Sn2SiGe3 in Cm; PBEsol; V/N: 25.9 Å³ per atom
trigonal Zr3SSeTe4 in P3m1; LDA; V/N: 26.1 Å³ per atom
monoclinic Ta9Sn2Pb in C2/m, -1.2% biaxial strain in the (100) plane; r²SCAN; V/N: 18.6 Å³ per atom
orthorhombic TiMoGe4 in F222; HISS; V/N: 15.1 Å³ per atom
trigonal MgCdZnO3 in P3m1, -1.5% biaxial strain in the (0001) plane; PBEsol+U; V/N: 13.0 Å³ per atom
CaIrSi3 in I4mm; PBEsol; V/N: 17.1 Å³ per atom
orthorhombic CsRbPbBrI3 in Imm2; PBEsol; V/N: 48.3 Å³ per atom
orthorhombic In in Cmcm; optB88-vdW; V/N: 27.8 Å³ per atom; vs lab value: In (I4/mmm): volume 26.02 Å³/atom (diffraction)
tetragonal Zr2TiC3 in I4/mmm; LDA; V/N: 11.6 Å³ per atom
tetragonal Sr4PBiO in I4mm; PBEsol; V/N: 28.5 Å³ per atom
Zn3WN4 in I-42m, -3% biaxial strain in the (100) plane; PBEsol; V/N: 11.7 Å³ per atom
tetragonal Mo2Si in I4/mmm; r²SCAN; V/N: 14.4 Å³ per atom
rhombohedral CdZnSeTe in R3m; PBE0; V/N: 28.9 Å³ per atom
orthorhombic BaSrCa2I8 in Immm; optB88-vdW; V/N: 47.3 Å³ per atom
triclinic Al4SeS3H4 in P1; HSE06+D3(BJ); V/N: 18.8 Å³ per atom
orthorhombic Al4P2AsSb in Pmm2; GFN1-xTB (tight binding); V/N: 22.2 Å³ per atom
orthorhombic La2TaNb3Ir4 in C222; HSE06; V/N: 21.0 Å³ per atom
rhombohedral InB3P4 in R3m, at 10 GPa; HSE06; V/N: 13.3 Å³ per atom
KSrRhF6 in P312; r2SCAN+D3(BJ)-ATM; V/N: 16.4 Å³ per atom
orthorhombic In4GaPAs4 in Imm2; HISS; V/N: 26.2 Å³ per atom
tetragonal Ta3TiW4 in P4/mmm; LAK; V/N: 17.2 Å³ per atom
orthorhombic SrCaCdAsSb in Cmc2_1; PBEsol; V/N: 28.4 Å³ per atom
Sn4Se2STe in Cmmm; B3LYP; V/N: 30.1 Å³ per atom
wurtzite AlN in P63mc, -1.2% biaxial strain in the (10-10) plane; PET-OMat-S+D3(BJ) (machine-learned potential); V/N: 10.2 Å³ per atom; vs lab value: unstrained AlN (P63mc): volume 10.43 Å³/atom (diffraction)
orthorhombic Cr2Ni in Fmmm; HSEsol; V/N: 10.5 Å³ per atom
tetragonal V2Ni3 in I4/mmm; BEEF-vdW; V/N: 11.8 Å³ per atom
orthorhombic InAl3AsSb3 in Amm2; PET-MAD-S 1.6 (machine-learned potential); V/N: 29.1 Å³ per atom
rhombohedral CsAuF6 in R-3m, +1% biaxial strain in the (0001) plane; HSE06; V/N: 20.1 Å³ per atom
TiPtSe3Te in P3m1; vdW-DF2; V/N: 26.4 Å³ per atom
hexagonal V2NP in P6_3/mmc; HSE06; V/N: 10.7 Å³ per atom
tetragonal Ti3MnFe2 in P4/mmm, at 2 GPa; PET-OMat-S (machine-learned potential); V/N: 12.8 Å³ per atom
tetragonal Ti2TaBi in P4/mmm; HSE12s; V/N: 18.5 Å³ per atom